HfS₆VZr (space group R3, No. 146) by HSE06+D3(BJ) -> calculated E_gap 0.00 eV
SSn (space group P2₁/m, No. 11), +1% equibiaxial strain in (001) by rSCAN -> CBM effective mass 0.22 m0 [observed: unstrained SSn (Pnma): electron mass 0.45 m_e (density-of-states, approximate)]
NiCu7 (space group I4/mmm) by GFN1-xTB (tight binding) -> volume per atom 13.6 A^3/atom
PbS₆Zn₅ (space group P3m1, No. 156) by r²SCAN -> calculated E_gap 0.72 eV
AgCu₂Pd (space group P4/mmm, No. 123) by EAM (force field) -> G_H 31.44 GPa, aggregate Young's modulus Y (VRH) 87.45 GPa, second-order elastic constant C11 166.4 GPa, second-order elastic constant C12 109.6 GPa, second-order elastic constant C13 127.8 GPa, second-order elastic constant C33 139.1 GPa
LaCoSi2 (space group Cmcm) by MS-PBEl (remark: doubtful: it includes the strain energy of another functional's geometry) -> formation enthalpy -0.66 eV/atom
Mg2HfAu2Ga2 (space group R-3m) by SCAN+rVV10 -> D(E) averaged from about 0.2 eV below to about 0.2 eV above E_F 0.342 states/eV per atom
Sr2OsBiO6 (space group R-3) by GGA-PBEsol -> formation enthalpy -1.91 eV/atom
PbSnO2 (space group Pmmn) by mBEEF (remark: doubtful: it includes the strain energy of another functional's geometry) -> formation enthalpy -1.06 eV/atom
C₄H₉NO₄Se (space group Pc, No. 7) by r2SCAN+D3(BJ) -> volume per atom 9.7 A^3/atom
BaCoO₆Ta (space group P312, No. 149) by LDA -> maximum site-projected spin moment 1.251 Bohr magnetons
Sr2LaFe3O9 (space group P-3m1), +0.5% biaxial strain in the (0001) plane by PBEsol+DMFT -> largest paramagnetic-state d-shell local moment at long times 3.989 Bohr magnetons, largest unscreened (instantaneous) d-shell local moment 4.116 Bohr magnetons
Nb₂PdSe₆ (space group C2/m, No. 12), -1.5% equibiaxial strain in (100) by LDA (VWN) -> calculated E_gap 0.00 eV
Al₄Fe₅Si (space group P4/mmm, No. 123) by HSE -> D(E) averaged from about 0.2 eV below to about 0.2 eV above E_F 0.157 states/eV per atom, DOS spin polarization near E_F -19.08 %, maximum site-projected spin moment 1.336 Bohr magnetons
Cu₂In₃Sb₂ (space group C2/m, No. 12) by optPBE-vdW -> calculated E_gap 0.00 eV
Bi₂CoFeO₈ (space group Cmmm, No. 65) by r²SCAN (remark: doubtful: the run may have ended in a false, metastable or unconverged electronic or spin state) -> volume per atom 11.6 A^3/atom
C₅H₆IN₃O₂ (space group P2₁2₁2₁, No. 19), 0.5 GPa by rVV10 -> volume per atom 11.6 A^3/atom [observed: C5H6IN3O2 (P212121) at ambient pressure: volume 12.28 Å³/atom (173 K, diffraction)]
Ba₂Cu₂F₂PSb (space group P4mm, No. 99) by HSE -> calculated E_gap 0.00 eV
layered hexagonal MgMoN₂, shear strain of +3% between the [11-20] and [0001] directions by mTASK -> median photon energy hν for optical transitions 5.416 eV
CO₂ (space group R-3m, No. 166), 0.5 GPa by rVV10 -> median photon energy hν for optical transitions 8.989 eV
Ag2CdGeSe3Te (space group Cm) by HSE -> shortest Ag nearest-neighbour distance 2.651 Å, longest Ag–X distance (X = first-shell neighbor) 2.776 Å
SrBiFeTiO6 (space group R3) by HSE (remark: not the ground state) -> calculated E_gap 3.48 eV
Fe2NiB (space group I-4), +1% uniaxial strain along [001], other dimensions held by HSE -> D(E) averaged from about 0.4 eV below to about 0.4 eV above E_F 0.323 states/eV per atom, DOS spin polarization near E_F -38.22 %, maximum site-projected spin moment 3.148 Bohr magnetons
FeGe2C6P6 (space group P-31m) by rVV10 (remark: doubtful) -> mean bond length between the Ge site and its 6 nearest neighbours 2.729 Å
ζ-FeZn₁₃, +1.2% equibiaxial strain in (001) by r²SCAN -> calculated E_gap 0.00 eV
CuGaSe₄Sn (space group I-4, No. 82), -2% equibiaxial strain in (001) by PET-OMat-S (machine-learned potential) -> volume per atom 25.4 A^3/atom
O₄Ru (space group C2/c, No. 15), uniaxial ε_[100] = +1.5%, ε_⊥ = 0 by r2SCAN+D3(BJ) -> median photon energy hν for optical transitions 4.720 eV, strain energy 0.180 meV per atom, uniaxial stress (tension positive) 0.490 GPa
GaInS₃ (space group P6₁, No. 169), biaxially strained by +2% in the (0001) plane, cell otherwise fixed by HSE -> calculated E_gap 3.16 eV [observed: unstrained GaInS3 (P61): band gap 2.73 eV (imaging spectroscopic ellipsometry)]
C₇Hf₃Si₄ (space group R3m, No. 160) by HSE (remark: doubtful: it includes the strain energy of another functional's geometry) -> formation enthalpy -0.12 eV/atom
C₁₂H₁₀Cl₂ZnN₂O₄ (space group P-1, No. 2) by DSH -> calculated smallest valence-to-conduction band gap at the same k-point 5.980 eV
In₃Pd₁₂Sn (space group P4/mmm, No. 123) by SevenNet-l3i5 (machine-learned potential) -> G_H 43.94 GPa, aggregate Young's modulus Y (VRH) 119.7 GPa, second-order elastic constant C11 181.5 GPa, second-order elastic constant C12 126.3 GPa, second-order elastic constant C13 127.3 GPa, second-order elastic constant C33 182.8 GPa
Ga₂In₄SSe₅ (space group P3m1, No. 156), 4 GPa by HSE06+D3 -> volume per atom 24.7 A^3/atom